When orthorhombic CuGeO3 is calculated with evGW@r2SCAN (remark: not the ground state), the computed largest E_g near the Fermi energy is 4.361 eV and the computed occupied-unoccupied gap is 4.361 eV. Measurements on it find a band gap of 3.5 eV (orthorhombic chain germanate, optical absorption).

We ran DFT-HSE06 on I_S (site 2 of 3) in AgCu2PS4 in Pmn21 (on 1 of 16 sublattice sites) and found that its a-axis lattice constant is 7.740 angstrom, its lattice constant b is 6.324 angstrom, its cell parameter along the c axis is 6.396 angstrom, its mean dopant–neighbour distance over the 4 closest atoms is 2.714 angstrom and its relative variation of the volume per atom is 3.527 %.

When NbMoSeTe3 in P3m1 is calculated with BEEF-vdW (remark: doubtful: a missing or small moment may come from starting with too little spin, or none), the electron spin polarization in an energy window around E_F is -0.39 % and the highest spin moment of any atom is 0.045 Bohr magnetons.

We ran DFT-r2SCAN on the CsAcS2(11-20) surface in R-3m (11.1 Å thin film) and found that its electron affinity is 1.48 eV.

When the Au2Cu(100) surface in Pnma (8.3 Å thin film) is calculated with DFT-r2SCAN (remark: doubtful: it includes the strain energy of another functional's geometry), the surface energy σ is 1.17 J m-2.

We ran LC-ωPBE on neutral Si_Ge (next to 4 Si) in GeSi2 in P21/m (48 atoms per supercell) and found that its computed largest E_g near the Fermi energy is 5.409 eV and its computed occupied-unoccupied gap is 5.409 eV.

When Re_Mg in antifluorite Mg2Ge in Fm-3m (on 1 of 16 sublattice sites) is calculated with MACE-MPA-0 (machine-learned potential), the ΔE_sub is 2.76 eV.

We ran PET-OMat-S (machine-learned potential) on neutral V_Rh in MnRh in Pm-3m (Mn-rich case, periodic cell with 32 atoms) and found that its formation energy E_f is 1.50 eV.

When a two-dimensional crystal of RhTeBr in P3m1 (layer number N = 1) is calculated with LDA+SOC, the cleavage energy is 0.18 J m-2.

When Ta_Cr in CrF5 in Pbcm (on 1 of 4 sublattice sites) is calculated with EV93, the total magnetization of the cell is 3.001 Bohr magnetons and the highest spin moment of any atom is 0.969 Bohr magnetons.

We ran DFT-r2SCAN on Co4Cu in R-3m and found that its near-Fermi-level density of states (DOS, window half-width ≈ 0.2 eV) is 0.638 states/eV per atom, its electron spin polarization in an energy window around E_F is -59.89 % and its highest spin moment of any atom is 1.843 Bohr magnetons.

When the (010) surface of LaFe2C2 in Fddd (6.4 Å film) is calculated with DFT-PBEsol, the near-Fermi-level density of states (DOS, window half-width ≈ 0.2 eV) is 0.714 states/eV per atom.

We ran BEEF-vdW on Au_Ru in RuRhPt2Al4 in P4mm (on 1 of 4 sublattice sites) and found that its near-Fermi-level density of states (DOS, window half-width ≈ 0.4 eV) is 0.362 states/eV per atom.

When neutral V_Ba (3-fold site) in Ba5As2 in P-1 (28 atoms per supercell) is calculated with DFT (LDA), the near-Fermi-level density of states (DOS, window half-width ≈ 0.4 eV) is 0.847 states/eV per atom.

When Cd2ZnSeSTe in Cm is calculated with Stillinger-Weber (force field), the incompressibility is 60 GPa.

We ran MACE-MPA-0 (machine-learned potential) on Ca4AuZn in P4/mmm (remark: without LO-TO splitting) and found that its highest-frequency Γ mode without LO–TO splitting is 170 1/cm.

When Sb substituting for Se in HgAl2SeTe3 in P1 (1 in 5) is calculated with DFT-PBEsol (remark: doubtful), the ΔE_sub is 1.94 eV.

We ran DFT-PBEsol on MgHgZn2Te4 in P3m1 and found that its formation energy from the elements is -0.42 eV atom⁻¹.

When a neutral Ni vacancy (site 1 of 3) in CoNi3Cu2Al6 in Amm2 (24-atom cell, from the pure elements) is calculated with DFT-HSE06 (remark: doubtful: it includes the strain energy of another functional's geometry), the formation energy E_f is 1.36 eV.

When neutral Si_Ru in Sc3Ru3Ge2Si in P-62m (27 atoms per supercell) is calculated with DFT-PBEsol, the near-Fermi-level density of states (DOS, window half-width ≈ 0.4 eV) is 0.395 states/eV per atom.

We ran r2SCAN0 on a neutral Hg vacancy (site 1 of 2) in Hg2Zn5S6Te in R3m (42-atom cell) and found that its computed largest E_g near the Fermi energy is 1.444 eV, its computed occupied-unoccupied gap is 0.000 eV and its highest spin moment of any atom is 0.119 Bohr magnetons.

We ran DFT-PBEsol on CuAl2-type AgIn2 and found that its near-Fermi-level density of states (DOS, window half-width ≈ 0.2 eV) is 0.399 states/eV per atom.

When Sc substituting for Ti in Ti2AlC MAX phase in P63/mmc (1 in 16) is calculated with DFT-r2SCAN, the a-axis lattice constant is 3.068 angstrom, the cell parameter along the c axis is 13.79 angstrom, the mean dopant–neighbour distance over the 3 closest atoms is 2.230 angstrom and the relative variation of the volume per atom is 1.392 %.

We ran PET-OMAD-S (machine-learned potential) on the Ba3Mg2(101) surface in P4/mmm (16.8 Å thin film) and found that its surface energy σ is 0.37 J m-2.